First-principles data

Compound, Space group, Case, Functional, Remark, Result, experiment
Ni5Ge, Cmme, spins alternating (110) planes, r2SCAN meta-GGA, -, magnetic moment 0.00 μB/atom, -
Sn3Pb4Se2Te5, "R3m, No. 160", "-2.25% biaxial strain in the (0001) plane, other dimensions held", DFT (PBEsol), -, "energy relative to the unstrained cell 11.16 meV/atom; mean in-plane stress, positive in tension -2.672 GPa", -
Pt4FeZr, "F-43m, No. 216", -, DFT (PBEsol), -, magnetic moment 0.48 μB/atom, -
wurtzite LiBr, -, at 1.5 GPa, DFT (PBEsol), -, change in volume -6.096 %, -
ZnSn3Mg2O6, "Pm, No. 6", -, DFT-LDA, -, electron effective mass 0.51 m_e, -
Cd4S3, "R-3m, No. 166", -, PET-OMat-S (machine-learned potential), -, formation energy -0.37 eV/atom, -
Co2KS2, "I4/mmm, No. 139", -, r2SCAN meta-GGA, -, formation energy -0.76 eV/atom, -
MnPbBaO4, "Fmm2, No. 42", on the lattice of BaCaMnO4, r2SCAN meta-GGA, -, mean distance to the nearest neighbour 2.083 Å; mean distance from the Pb site to its 9 nearest neighbours 2.644 Å, -
CuCo6Ta, "P4/mmm, No. 123", -, MACE-MPA-0 (machine-learned potential), -, volume 11.8 Å³/atom, -
MgZn5S3Te3, P3m1, "+1.5% uniaxial strain along [11-20], other dimensions held", PET-OMAD-S+D3(BJ) (machine-learned potential), -, "energy relative to the unstrained cell 1.555 meV/atom; uniaxial stress, positive in tension 1.403 GPa", -
BTe3O3F15, "P6_3/m, No. 176", +1.5% biaxial strain in the (0001) plane, HSE06+D3, -, calculated band gap 6.48 eV, -
TiCaSeO6, "P312, No. 149", on the lattice of CaGeSeO6, DFT (PBEsol), -, shear modulus (Hill average) 53.01 GPa; Young's modulus (Hill average) 140.2 GPa; elastic constant C11 272.9 GPa; elastic constant C12 148.8 GPa; elastic constant C13 73.11 GPa, -
AlGa7S8, "P3m1, No. 156", -, rVV10, without LO-TO splitting, highest zone-center phonon 436 cm-1, -
WSe2, "P-6m2, No. 187", -, TM, -, hole mass (harmonic mean over directions) 0.995 m_e, "WSe2 (single layer, P63/mmc): hole mass 0.54 m_e (monolayer, film, ARPES)"
UAl2, Fd-3m, +2% uniaxial strain along [001], DFT (PBEsol), -, volume 18.7 Å³/atom, -
In3TiC3, "P6_3/mmc, No. 194", on the lattice of ScIn3C3, DFT (PBEsol), -, calculated band gap 0.00 eV, -
C2H6Hg, "P2_1/c, No. 14", -, r2SCAN+D3(BJ), -, calculated band gap 4.40 eV, -
MoTi2Ge6, "C222, No. 21", -0.5% biaxial strain in the (001) plane, r2SCAN+SOC, -, "density of states within about 0.2 eV of the Fermi level 0.311 states/eV per atom; energy relative to the unstrained cell 0.765 meV/atom; mean in-plane stress, positive in tension -1.640 GPa", -
ZnCdBeSe3, "Imm2, No. 44", -2.4% uniaxial strain along [010], r2SCAN meta-GGA, -, "energy relative to the unstrained cell 3.446 meV/atom; uniaxial stress, positive in tension -1.977 GPa", -
SnO2, "P6_3/mmc, No. 194", -, HSE06@PBE, -, calculated smallest direct gap 3.519 eV, SnO2 (P42/mnm): band gap 3.6 eV (n-type)
TiZrMg2O6, "P4/mmm, No. 123", -, r2SCAN meta-GGA, -, formation energy -2.75 eV/atom, -
YLu2As3, I4/mmm, -, DFT-LDA, -, density of states within about 0.2 eV of the Fermi level 0.111 states/eV per atom, -
In2TlCsCl4, "P2/m, No. 10", on the lattice of RbTlIn2Cl4, DFT (PBEsol), -, mean distance to the nearest neighbour 3.130 Å; mean distance from the Cs site to its 6 nearest neighbours 3.278 Å, -
Cu4CaBaO6, "Pmm2, No. 25", -, r2SCAN meta-GGA, -, density of states within about 0.4 eV of the Fermi level 0.291 states/eV per atom, -